Formula	Symmetry	Case	Method	Remark	Result	experimental value
Sr2SiH8	C2/m	-	r²SCAN	-	direction-averaged hole mass mh (harmonic mean) 2.275 m₀	-
GeSiO4	I4_1md	(001) in-plane biaxial strain of -3%	PBEsol	-	volume per atom 8 Å³/atom	-
Sn2ZnHgSb4	Aem2	-	vdW-DF-cx	doubtful: it includes the strain energy of another functional's geometry	formation enthalpy 0.1 eV per atom	-
Ti5HfC4	P3m1	12 GPa	HSE06	-	volume per atom 12 Å³/atom	-
Ce6IrO12	R-3	-	SevenNet-l3i5 (machine-learned potential)	-	lowest optical phonon frequency at Γ (imaginary shown as negative) 90.28 cm^-1	-
rhombohedral indium monoselenide	-	+2% axial strain along [1-100] at fixed cross-section	rev-vdW-DF2	-	energy difference ΔE with respect to the unstrained lattice 2.168 meV per atom; σ (uniaxial, tension positive) 1.175 GPa	-
Ge4Si5C3	P3m1	+1.6% (0001) biaxial strain, out-of-plane dimension fixed	r2SCAN-L	-	DOS near EF (about ±0.4 eV) 0.092 states/eV per atom	-
AlRuNbMg	F-43m	-	LDA	-	volume per atom 15 Å³/atom	-
Sn2TiS3Se3	R3	-2% uniaxial deformation along [11-20]	HSE06+D3	-	average Poisson strain 0.524 %	-
NbVO4	I-4m2	-	LAK	doubtful: it includes the strain energy of another functional's geometry	formation enthalpy -2.8 eV per atom	-
lanthanum ferrite	Imma	-	r²SCAN	-	Voigt–Reuss–Hill shear modulus 74.00 GPa; isotropic Young's modulus in the Voigt–Reuss–Hill (VRH) scheme 195.1 GPa; max. atomic spin moment ms 3.912 μ_B; Poisson's ratio (Hill) 0.318; aggregate compressional wave velocity VP 6.452 km/s	LaFeO3 (Pnma): Young's modulus 213 GPa (ceramic), ordered moment 4.6 μB (for Fe)
C2H6Mg	P2_1/c	-	HSE06+D3	doubtful: two programs disagree under rVV10	calculated bandgap 4.9 eV	-
Ba2ZnS3	Pnma	+1.6% biaxial strain in the (001) plane, other dimensions held	HISS	-	calculated Eg^dir 3.309 eV	unstrained Ba2ZnS3 (Pnma): band gap 3.18 eV (powder, optical absorption spectrum)
LiPd3La4	Pmm2	constrained to the La4Au3Li lattice	vdW-DF-cx	-	calculated bandgap 0.0 eV	-
InNa3Cl6	R3	-	PBEsol	-	me* 0.61 m₀	-
BeCd2S2Se	Imm2	-	PET-MAD-S 1.6 (machine-learned potential)	-	Voigt–Reuss–Hill shear modulus 25.39 GPa; isotropic Young's modulus in the Voigt–Reuss–Hill (VRH) scheme 67.43 GPa; Poisson's ratio (Hill) 0.328; aggregate compressional wave velocity VP 4.586 km/s; speed of sound (shear waves, polycrystal) 2.321 km/s; Debye temperature ΘD from the average sound velocity 275.9 K	-